Comparing methods with experiment: lattice thermal conductivity at 300 K

### ZrSi2 (Cmcm)
| source | value | notes |
|---|---|---|
| DFT-r2SCAN | 23 W/(m K) | calculated |
| expt. | 15.6 W/(m K) | thermal conductivity, 293 K |
| expt. | 0.15 W/(cm K), or 15 W/(m K) | thermal conductivity, orthorhombic |

### Al2SiO5 (Pnma)
| source | value | notes |
|---|---|---|
| Boltzmann equation in PET-MAD, on a structure that the potential relaxed and DFT didn't, by the Boltzmann equation in a learned potential | 17.14 W/(m K) | calculated |
| expt. | 9.08 W/(m K) | thermal conductivity, sillimanite, 298 K, natural |
| expt. | 9.09 W/(m K) | thermal conductivity, sillimanite, polycrystal, 298 K |

### wurtzite AlN (P63mc)
| source | value | notes |
|---|---|---|
| DFT-PBEsol | 309.9 W/(m K) | calculated |
| PET-OMAD-S (machine-learned potential) | 291.9 W/(m K) | calculated |
| PET-OMAD-S+D3(BJ) (machine-learned potential) | 332.9 W/(m K) | calculated |
| DFT-r2SCAN | 332.9 W/(m K) | calculated |
| PET-OMat-S (machine-learned potential) | 272.9 W/(m K) | calculated |
| expt. | 180 W/(m K) | thermal conductivity, substrate ceramic |

### CuInSe2 (I-42d)
| source | value | notes |
|---|---|---|
| Boltzmann equation in PET-MAD, on a structure that the potential relaxed and DFT didn't, by the Boltzmann equation in a learned potential | 5.97 W/(m K) | calculated |
| expt. | 0.086 W/(cm K), or 8.6 W/(m K) | thermal conductivity, chalcopyrite |
| expt. | 3.7 W/(m K) | thermal conductivity, chalcopyrite, 300 K |
| expt. | 5 W/(m K) | thermal conductivity, polycrystal, 295 K, less the electrons' part, laser flash |
| expt. | 4.6 W/(m K) | thermal conductivity, 300 K |

### anti-La2O3-type Mg3Sb2
| source | value | notes |
|---|---|---|
| DFT-PBEsol | 1.701 W/(m K) | calculated |
| Boltzmann equation in r2SCAN | 1.36 W/(m K) | calculated |
| Boltzmann equation in PET-MAD, on a structure that the potential relaxed and DFT didn't, by the Boltzmann equation in a learned potential | 1.34 W/(m K) | calculated |
| Boltzmann equation in the hybrid HSE06, by the Boltzmann equation in HSE06 | 1.37 W/(m K) | calculated |
| Boltzmann equation in r2SCAN+rVV10 | 1.55 W/(m K) | calculated |
| expt. | 1.4 W/(m K) | thermal conductivity, 300 K |
| expt. | 2.08 W/(m K) | thermal conductivity, 295 K |

### CrSi2-type TaGe2
| source | value | notes |
|---|---|---|
| DFT-r2SCAN | 8.7 W/(m K) | calculated |
| expt. | 0.35 W/(cm K), or 35 W/(m K) | thermal conductivity, CrSi2 type, 298 K |

### Y3Sc2Al3O12 garnet
| source | value | notes |
|---|---|---|
| Boltzmann equation in r2SCAN | 6 W/(m K) | calculated |
| Boltzmann equation in PET-MAD, on a structure that the potential relaxed and DFT didn't, by the Boltzmann equation in a learned potential | 6.84 W/(m K) | calculated |
| DFT-r2SCAN | 6 W/(m K) | calculated |
| expt. | 8.5 W/(m K) | thermal conductivity, garnet, 298 K, undoped |

### Nb4SiTe4 (Pbam)
| source | value | notes |
|---|---|---|
| r2SCAN+rVV10 | 7.6 W/(m K) | calculated |
| expt. | 1.1 W/(m K) | thermal conductivity, polycrystal, 295 K, four-contact method |

### chalcopyrite ZnGeAs2
| source | value | notes |
|---|---|---|
| Boltzmann equation in r2SCAN+rVV10 | 20.6 W/(m K) | calculated |
| Boltzmann equation in r2SCAN | 19.6 W/(m K) | calculated |
| PET-MAD-S 1.6 (machine-learned potential) | 21.38 W/(m K) | calculated |
| DFT-r2SCAN | 19.76 W/(m K) | calculated |
| DFT-PBEsol | 17.43 W/(m K) | calculated |
| expt. | 11 W/(m K) | thermal conductivity, 300 K |
| expt. | 0.114 W/(cm K), or 11.4 W/(m K) | thermal conductivity, chalcopyrite |

### Li2ZrTeO6 (R3)
| source | value | notes |
|---|---|---|
| DFT-r2SCAN | 7.3 W/(m K) | calculated |
| expt. | 4.86 W/(m K) | thermal conductivity, along c, 295 K |
| expt. | 4.14 W/(m K) | thermal conductivity, in the basal plane, 295 K |

### gamma-CuI
| source | value | notes |
|---|---|---|
| Slack's formula on r2SCAN+rVV10's elastic constants | 2.2 W/(m K) | calculated |
| expt. | 1.68 W/(m K) | thermal conductivity, sphalerite |
| expt. | 1.6 W/(m K) | thermal conductivity, sphalerite, 300 K |
| expt. | 1.705 W/(m K) | thermal conductivity, 298 K, from smoothed fit to data |

### anti-CdI2-type Ta2C
| source | value | notes |
|---|---|---|
| DFT-r2SCAN | 230 W/(m K) | calculated |
| expt. | 36 W/(m K) | thermal conductivity, ceramic, 293 K, pressed and sintered |

### beta-Si3N4 (P63/m)
| source | value | notes |
|---|---|---|
| DFT-r2SCAN | 197.3 W/(m K) | calculated |
| DFT-PBEsol | 155.8 W/(m K) | calculated |
| Boltzmann equation in PBEsol | 152.6 W/(m K) | calculated |
| PET-OMat-S (machine-learned potential) | 150.7 W/(m K) | calculated |
| Boltzmann equation in the hybrid HSE06, by the Boltzmann equation in HSE06 | 200.3 W/(m K) | calculated |
| expt. | 30 W/(m K) | thermal conductivity, ceramic, hot-pressed with sintering aids |
| expt. | 20 W/(m K) | thermal conductivity, ceramic, 298 K, hot-pressed 1900 °C, 4 wt% Y2O3 additive |
| expt. | 29 W/(m K) | thermal conductivity, ceramic, hot-pressed sintered body |

### wurtzite ZnO (P63mc)
| source | value | notes |
|---|---|---|
| DFT-PBEsol | 47.2 W/(m K) | calculated |
| PET-OMat-S+D3(BJ) (machine-learned potential) | 47.09 W/(m K) | calculated |
| Boltzmann equation in r2SCAN | 48.6 W/(m K) | calculated |
| Boltzmann equation in PBEsol | 45.88 W/(m K) | calculated |
| PET-MAD-S 1.6+D3(BJ) (machine-learned potential) | 52.9 W/(m K) | calculated |
| expt. | 0.6 W/(cm K), or 60 W/(m K) | thermal conductivity |
| expt. | 54 W/(m K) | thermal conductivity, hexagonal, 300 K, mean over crystal axes |

### fcc Ag
| source | value | notes |
|---|---|---|
| DFT-r2SCAN | 4.3 W/(m K) | calculated |
| expt. | 418 W/(m K) | thermal conductivity, >99% pure |

### BaSnO3 (Pm-3m)
| source | value | notes |
|---|---|---|
| Boltzmann equation in PET-MAD, on a structure that the potential relaxed and DFT didn't, by the Boltzmann equation in a learned potential | 8.98 W/(m K) | calculated |
| expt. | 9.7 W/(m K) | thermal conductivity, cubic, ceramic, 298 K, about 95% dense, laser flash |